Calculated properties

We ran DFT (LDA) on InGa2P3 (space group I-4m2, no. 119) and found that its calculated minimum direct band gap is 1.022 eV.
We ran AM05 on Pb2SSe (space group R-3m, no. 166) (+4.5% uniaxial deformation along [0001]) and found that its calculated minimum direct band gap is 0.455 eV. In experiments on unstrained PbS0.5Se0.5 (alloy, Fm-3m), the band gap is 0.33 eV (300 K).
When CdSnO2 (space group P21/m) (at 9 GPa) is calculated with r²SCAN+rVV10, the calculated minimum direct band gap is 0.838 eV.
When In2Au2O3S3 (space group C2, no. 5) (+2% equibiaxial strain in (100)) is calculated with HSE06@PBE, the calculated minimum direct band gap is 1.415 eV.